Computed values

When Ca2Ir2GaSi (space group P4mm) is calculated with PBEsol, the density of electronic states g(E) within roughly 0.4 eV on either side of the Fermi level is 0.432 states/eV per atom, the Voigt–Reuss–Hill shear modulus is 51.04 GPa, the VRH Young's modulus is 125.3 GPa, the elastic tensor component C11 is 188.8 GPa, the elastic tensor component C12 is 58.78 GPa and the elastic tensor component C13 is 39.48 GPa.

We ran r²SCAN on a Ge_Ga center (site 4 of 6) in trigonal Ga3P2As (space group P3m1, no. 156) (substituted fraction x = 1/18) and found that its unit cell dimension a is 3.901 Å, its cell parameter along the c axis is 19.28 Å, its average distance from the impurity site to the 4 nearest atoms is 2.454 Å and its volumetric strain based on volume per atom is 0.557 %.

When a W_In center in NaCl-type InAs (substituted fraction x = 1/16) is calculated with PBEsol, the density of electronic states g(E) within roughly 0.4 eV on either side of the Fermi level is 0.440 states/eV per atom.

When a Fe_Ga center in rhombohedral GaS (space group R-3m, no. 166) (substituted fraction x = 1/14) is calculated with r2SCAN+rVV10, the calculated widest gap in the density of states around EF is 0.789 eV and the calculated gap between the highest occupied and lowest unoccupied levels is 0.254 eV. As measured, GaS (3-layer polytype, R-3m) has a band gap of 2.55 eV (film, room-temperature photoluminescence).

When hexagonal Zr6PdTe2(10-10) surface (space group P-62m, no. 189) (slab thickness = 13.3 Å) is calculated with r²SCAN, the γ_surf is 1.34 J/m2.

When a neutral In vacancy (site 4 of 7) in In7GaSe6S2 (space group P1) (32-atom cell, from the pure elements) is calculated with SCAN+rVV10 (remark: doubtful: it includes the strain energy of another functional's geometry), the formation energy is 2.59 eV.

We ran PBEsol on Hf4MoGe3 (space group I4/mcm) and found that its density of electronic states g(E) within roughly 0.4 eV on either side of the Fermi level is 0.542 states/eV per atom.

When a neutral v_S center (site 3 of 7) in trigonal ordered MoS1.75Te0.25 (space group P3m1, no. 156) (36-atom host supercell, chemical potentials taken from the elemental phases) is calculated with r²SCAN (remark: doubtful: it includes the strain energy of another functional's geometry), the formation energy is 3.14 eV.

When a neutral Mn_i center in trigonal CaMnF6 (space group P312, no. 149) (supercell size: 24 atoms) is calculated with mBJ, the net spin magnetic moment per cell is 16 μB and the largest local spin magnetic moment μ_spin is 4.321 μB.

We ran r²SCAN on a (11-20)-oriented film of FrLuS2 (≈8-Å-thick layer with the outermost Fr substituted by K, indices in the ordered crystal's lattice basis) and found that its calculated minimum vertical band gap is 2.803 eV.

We ran HSE06 on a neutral Tl_Rb center in rhombohedral RbTlS (space group R3m, no. 160) (supercell size: 36 atoms) and found that its average outward relaxation of the first-neighbor shell around the defect is 0.021 Å and its largest host-atom relaxation distance is 0.158 Å.

When rhombohedral CsSrBr3 (space group R-3, no. 148) is calculated with HSE06, the unit cell dimension a is 8.175 Å, the cell parameter along the c axis is 23.76 Å, the crystallographic density Dx is 3.334 g/cm³, the average nearest-neighbor distance is 3.166 Å and the minimum atomic pair distance r_min is 3.061 Å.

We ran PBEsol on trigonal RbCoBiCl6(11-20) surface (space group P312, no. 149) (slab thickness = 6.7 Å) (remark: doubtful: the result may have an error that comes from the set-up or the analysis) and found that its largest local spin magnetic moment μ_spin is 2.366 μB.

When a Co_Mo center (site 1 of 2) in β′-MoO3 (space group P21/c, no. 14) (substituted fraction x = 1/8) is calculated with r2SCAN+rVV10, the net spin magnetic moment per cell is 3 μB and the largest local spin magnetic moment μ_spin is 1.307 μB.

We ran mBEEF on the (10-11) surface of BaBi2O6 (space group P-31m) (14.8 Å film) and found that its ionization potential (IP) is 7.15 eV.

When a free-standing 2D crystal of monoclinic ordered PtS0.5Se1.5 (space group Pm, no. 6) (thickness 1 layer) is calculated with LDA (remark: doubtful), the E_vac − E_CBM is 4.71 eV.